MgO (R-3m) was studied in MACE-MPA-0 (machine-learned potential), where its V/N equals 9.7 Å^3/atom. Experimentally, MgO (Fm-3m) has a volume of 9.35 Å³/atom (300 K, diffraction).
CoRuCu<sub>4</sub> (No. 123) was studied in AM05, where its magnetization M equals 0.47 μB per atom.